Computed values

Within LAK, a (112̄0)-oriented surface of Ga₅PAs₂Sb₂ [R3m] (thickness t = 6.2 Å) is found to have an ionisation energy of 5.08 eV.
As measured, AlN (P63mc) has an ionisation energy of 9.5 eV (air-exposed epitaxial film, unchanged after sputter and anneal, synchrotron ARUPS). A (001)-oriented surface of B1 AlN (thickness t = 18.2 Å) was studied in r2SCAN+rVV10, where its ionisation energy equals 4.90 eV.
Within DFT (r2SCAN), the (001) surface of scheelite-type PbWO4 [I41/a] (11.9 Å film) is found to have an ionisation energy of 7.42 eV.
Within DFT (PBEsol), a (112̄0)-oriented surface of Ba₂PCl [R3̄m] (thickness t = 9.1 Å) is found to have an ionisation energy of 2.99 eV.
When KF (Fm-3m) is measured, the ionisation energy is 10.44 eV (photoelectric threshold). Within DFT (r2SCAN), a (001)-oriented surface of rock salt KF (thickness t = 21.3 Å) is found to have an ionisation energy of 6.38 eV.
Within DFT (PBEsol), the (0001) surface of Gd2O3 [R-3c] (5.0 Å film) is found to have an ionisation energy of 3.16 eV.
Within HSE06@PBE, a free-standing 2D crystal of SnSSe [P3m1] (3 layers thick) (remark: doubtful) is found to have an ionisation energy of 6.36 eV.
A (010)-oriented surface of M'-YTaO₄ [P2/c] (thickness t = 16.6 Å) was studied in DFT (PBE), where its ionisation energy equals 7.54 eV.
When CeO2 (Fm-3m) is measured, the ionisation energy is 7.7 eV (film, (111) face, photoelectron spectroscopy). Within DFT (r2SCAN), a (111)-oriented surface of ceria (CeO₂) [Fm3̄m] (thickness t = 6.3 Å) is found to have an ionisation energy of 6.49 eV.
A sheet of InGaSe2 [R3m] (2 layers) was studied in DFT-LDA (remark: doubtful), where its ionisation energy equals 5.82 eV.
Within HSE06@PBE, a free-standing 2D crystal of AlOCl [Pmmn] (2 layers thick) is found to have an ionisation energy of 8.87 eV.
Measurements on AlAs (F-43m) find an ionisation energy of 6 eV. Within DFT (PBE), a (110)-oriented surface of AlAs (thickness t = 10.0 Å) is found to have an ionisation energy of 5.22 eV.
Experimentally, SrTiO3 (cubic perovskite, Pm-3m) has an ionisation energy of 7.5 eV ((001) face, photoelectron spectroscopy). Within DFT (PBE), a (100)-oriented surface of tetragonal SrTiO₃ (thickness t = 8.2 Å) is found to have an ionisation energy of 6.13 eV.
A (100)-oriented surface of ordered AgBr₀.₅I₀.₅ [C2/m] (thickness t = 19.2 Å) was studied in revPBE (remark: doubtful: the cells may differ in a second way, such as a distortion that only some of them made, so their differences needn't come from the stated change), where its ionisation energy equals 4.80 eV.
Within DFT (PBE), a (100)-oriented surface of Cd₂ZnTe₃ [I4̄m2] (thickness t = 9.1 Å) is found to have an ionisation energy of 5.25 eV.
Within hybrid DFT (HSE06), a (112̄0)-oriented surface of In₂AlP₃ [P3m1] (thickness t = 4.1 Å) is found to have an ionisation energy of 6.07 eV.